Calculated properties

As measured, undoped GaSe (R3m) has a band gap of 2.0 eV. According to rVV10, Mg substituting for Se (site 1 of 2) in γ-GaSe (R3m) (1 in 14) (remark: doubtful) has a computed widest band gap in the vicinity of the Fermi level of 0.205 eV.

At the GW (G0W0 from r2SCAN) level, sulfur-site oxygen (site 2 of 3) in In6TeS3Se2 (P3m1) (site fraction 1/9) (remark: doubtful) shows a computed widest band gap in the vicinity of the Fermi level of 0.767 eV and a computed electronic gap between occupied and empty levels of 0.767 eV.